Calculated properties

compound, symmetry, case, functional, V/N [Å^3/atom], experiment
NaIn2GaI4, P2/m, -, PET-OMat-S (machine-learned potential), 39.8, -
langasite-type La3Ga5SnO14, -, ε_biax = -3% in the (0001) plane, PET-OMAD-S (machine-learned potential), 13.1, unstrained La3Ga5SnO14 (P321): volume = 13.19 Å³/atom (diffraction)
CS2, Cmce, ε_biax = -1.6% in the (001) plane, PET-OMat-S+D3(BJ) (machine-learned potential), 25.5, -
Ga2Al3P5, R3m, -, DFT (r2SCAN), 20.4, -
TaCoAg, Cmcm, +1.6% axial strain in the [010] direction, EAM (force field), 15.5, -
Zn2Gd, Fd-3m, +2% axial strain in the [110] direction, PET-OMat-S (machine-learned potential), 19.8, -
Zr3Rh2Ga4, P-6, 4 GPa, DFT-PBEsol, 16.4, -
CoCu3, Cmcm, spins parallel, DFT-PBEsol, 11.1, -